Calculated properties

- Bi3S3Se2 in I4/mmm, tetragonal: r2SCAN+D3(BJ) formation energy from the elements -0.14 eV/atom
- wolframite-type MgMoO4 in P2/c: r2SCAN+D3(BJ) formation energy from the elements -2.50 eV/atom [experiment: MgMoO4 (C2/m): formation enthalpy = -1400 kJ/mol (298 K, Kubaschewski's thermochemical tables)]